DFT results

Ga2InAs2Sb [P3m1], ε_[1-100] = -2.4%, uniaxial
functional: PBEsol
mean strain normal to the load axis: 0.736 %

SrZnSbF [P4/nmm]
functional: PBEsol
formation energy: -1.78 eV per atom

ordered Si0.5Sn0.5 [P-6m2]
functional: LDA
elastic stiffness coefficient c33: 152.4 GPa
elastic stiffness coefficient c44: 32.36 GPa

NbNaN2 [R-3m], (0001)-plane biaxial strain: +3%, cell clamped out of plane
functional: SCAN
directional harmonic mean hole mass ⟨1/mh*⟩⁻¹: 0.306 m_e
strain energy Es: 29.19 meV atom⁻¹
mean biaxial stress (tension positive): 12.93 GPa

MgSO4 [Cmcm], ε_biax = -0.5% in the (001) plane
functional: PBEsol
conduction-band effective mass: 0.50 m_e

YF3 [Pnma], ε_biax = +1.5% in the (001) plane
functional: HSE06@PBE
calculated electronic band gap: 9.95 eV

Sn2V [P6_222]
functional: revTPSS
remark: doubtful
volume per atom: 19.1 Å³/atom
expt.: Sn2V (Fddd): volume = 20.24 Å³/atom (diffraction)

NiPtFe2 [Cmmm], ε_[001] = -2%, uniaxial
functional: LDA
net magnetization: 1.56 μB per atom

MoC [P6_3/mmc]
functional: LAK
electronic density of states near the Fermi level (within about 0.2 eV): 0.381 states/eV per atom

hcp Rh, under 1.5 GPa
functional: r²SCAN
lowest zone-centre optic mode frequency (negative when imaginary): 154.0 cm-1

tetragonal TlS [I4/mcm]
functional: LDA
formation energy: -0.27 eV per atom
expt.: formation enthalpy = -52.72 kJ/mol (298 K)

Zn4S3O [P-43m]
functional: PBE
volume per atom: 18.0 Å³/atom

trigonal GeSb4Te7, ε_biax = -2.4% in the (0001) plane
functional: rVV10
remark: doubtful: the gap is so narrow that the bands may be inverted
directional harmonic mean hole mass ⟨1/mh*⟩⁻¹: 0.051 m_e
expt.: GeSb4Te7 (P-3m1): hole mass = 0.46 m_e (conductivity mass, strongly degenerate p-type)

InS, 2D sheet, +4.5% uniaxial strain along the shortest lattice vector
functional: HSE06@PBE
calculated direct band gap: 2.522 eV

TaNbO4 [Cmmm], at 10 GPa
functional: AM05+U
electronic density of states near the Fermi level (within about 0.2 eV): 0.455 states/eV per atom

In10HgCa [P6/mmm]
functional: r²SCAN
calculated electronic band gap: 0.00 eV